Task: estimate the DFT-HSE06 result for rock salt cadmium(II) oxide (under biaxial strain of -2% in the (001) plane).
Answer: volume 12.8 Å³/atom
In experiments on unstrained CdO (Fm-3m), the volume is 12.94 Å³/atom (diffraction).

Task: estimate the rev-vdW-DF2 result for ZnGeSe [P3m1] (at the lattice parameters of HgGeSe).
Answer: density of states within about 0.2 eV of the Fermi level 0.187 states/eV per atom and mean Fermi velocity 4.548 10⁵ m/s

Q: What does DFT-r2SCAN give for AuCs3Ge4 [Pmmn] (under biaxial strain of +1.2% in the (001) plane)?
A: The longest distance from Ge to its first shell of neighbours is 2.738 Å and the strain normal to the (001) plane is -0.297 %.

Q: What does DFT-r2SCAN give for rutile vanadium(IV) oxide?
A: The magnetic moment is 0.33 μB/atom.

Q: What does DFT-r2SCAN give for Sc3Ti5C8 [R-3m]?
A: The density is 4.415 g/cm³, the mean distance to the nearest neighbour is 2.199 Å, the lattice constant a is 6.288 Å, the lattice constant c is 15.50 Å and the mean distance from the C site to its 6 nearest neighbours is 2.229 Å.

Q: What does GW (G₀W₀@HSE06) give for tetragonal silver indium diselenide (uniaxially strained by +1.6% along [001])?
A: The calculated band gap is 0.99 eV.
Experiment gives unstrained AgInSe2 (I-42d) a band gap of 1.18 eV.

Task: estimate the DFT-PBEsol result for Pb3MgS4 [Cmmm].
Answer: lowest optical phonon at the zone centre (negative if imaginary) 38.08 cm⁻¹, onset of strong absorption (10 per μm) 1.762 eV, reflectance at 589 nm 43.49 %, refractive index at 589 nm 4.672, refractive index at 193 nm 1.192 and extinction coefficient at 193 nm 1.636

Q: What does PET-OMat-S (machine-learned potential) give for Cu3FeF7 [Cmmm] (remark: without LO-TO splitting)?
A: The highest zone-center phonon is 519 cm-1.